First-principles data

When CuC4N2H4Cl2 (space group C2/m) is calculated with PBEsol+D3(BJ), the net moment is 0.08 μB/atom.
We ran PET-MAD-S 1.6 (machine-learned potential) on BeCdGeTe4 (space group I-4) and found that its energy of formation is -0.31 eV/atom.
When Ba2La2O2S3 (space group C2/m) (in the Sr2La2O2S3 lattice) is calculated with DFT (PBEsol), the static permittivity is 13.4.
We ran DD-RSH-CAM on K2Na2MgZn3P4 (space group Fmm2) (+3% uniaxial strain along [100]) and found that its calculated smallest direct gap is 1.776 eV.
We ran DFT-LDA on Mg2In2S2Se3 (space group P-3m1) and found that its mean electron mass is 0.12 m_e.
We ran CAM-B3LYP on Rb2LaBiS4 (space group P2/m) and found that its calculated band gap is 5.12 eV.
When SrCuSn (space group P63/mmc) is calculated with DFT (PBEsol), the volume is 26.3 Å³/atom.
We ran hybrid DFT (HSE06) on C40 CrSi2 (space group P6222) (+4.5% uniaxial strain along [11-20]) and found that its volume is 11.8 Å³/atom. In the lab, unstrained CrSi2 (P6422) shows a volume of 12.02 Å³/atom (diffraction).
When defect chalcopyrite MnGa2S4 is calculated with hybrid DFT (HSE06), the energy of formation is -0.94 eV/atom.
We ran DFT-LDA on LiAgCu (space group Imm2) (on the lattice of AuAgCu) (remark: doubtful) and found that its mean Fermi velocity is 8.941 10⁵ m/s.
We ran r2SCAN+rVV10 on HfTa3Ga4Sb4 (space group I4mm) and found that its volume is 19.3 Å³/atom.
We ran rev-vdW-DF2 on SnGeSTe (space group Pm) (-0.5% biaxial strain in the (100) plane) and found that its energy relative to the unstrained cell is 0.226 meV/atom and its mean in-plane stress, positive in tension is -0.271 GPa.
When CdY2Ag (space group P4/mmm) is calculated with WC, the energy of formation is -0.37 eV/atom.
When BaZn2MgSi2O8 (space group P-3) is calculated with DFT (PBEsol), the lowest optical phonon at the zone centre (negative if imaginary) is 103.6 cm⁻¹, the mean electronic relative permittivity is 3.492, the long-wavelength refractive index (mean over directions) is 1.869 and the birefringence (extraordinary less ordinary index) is -0.049.
When HgGa2Se2 (space group R-3m) is calculated with DFT (PBEsol), the elastic constant C13 is 7.60 GPa, the elastic constant C33 is 20.47 GPa, the elastic constant C44 is 4.09 GPa and the Poisson's ratio (Hill average) is 0.275.
When TaTi4VC3 (space group P3m1) is calculated with DFT (PBEsol) (remark: without LO-TO splitting), the top optical phonon is 664 cm-1.